Calculated properties

In the lab, Cs2SnP2Se6 (P21/c) shows a band gap of 2.06 eV (monoclinic). r²SCAN+D3 predicts that Cs2SnP2Se6 (space group P21/c) has a calculated minimum direct band gap of 2.24 eV.
revPBE+D3 predicts that potassium indium sulfide (KInS$_{2}$) (space group C2/c) has a calculated minimum direct band gap of 2.28 eV.
evGW0 gives Pb$_{2}$NbO$_{2}$(SeO$_{3}$)$_{2}$Cl (space group P2$_{1}$) (r2SCAN-optimized structure) a calculated minimum direct band gap of 4.78 eV.
When C (Fd-3m) is measured, the smallest direct gap is 7.3 eV (diamond, 298 K). HSE06 predicts that diamond (carbon) has a calculated minimum direct band gap of 7.04 eV.
r²SCAN0 gives inverse spinel magnesium ferrite (space group Imma) a calculated minimum direct band gap of 4.61 eV.
TASK gives KAg$_{2}$SbS$_{3}$ (space group P$\bar{1}$) (r2SCAN-optimized structure) a calculated minimum direct band gap of 2.48 eV.
In experiments on BaGa4Se7 (Pc), the band gap is 2.73 eV. HSE06 gives BGSe (space group Pc) (based on the r²SCAN-rVV10 crystal structure) a calculated minimum direct band gap of 2.61 eV.
As measured, Ce2O3 (P-3m1) has a band gap of 2.4 eV (optical measurement). CAM-B3LYP gives Ce2O3 (space group P-3m1) (on the r2SCAN+U structure) a calculated minimum direct band gap of 6.47 eV.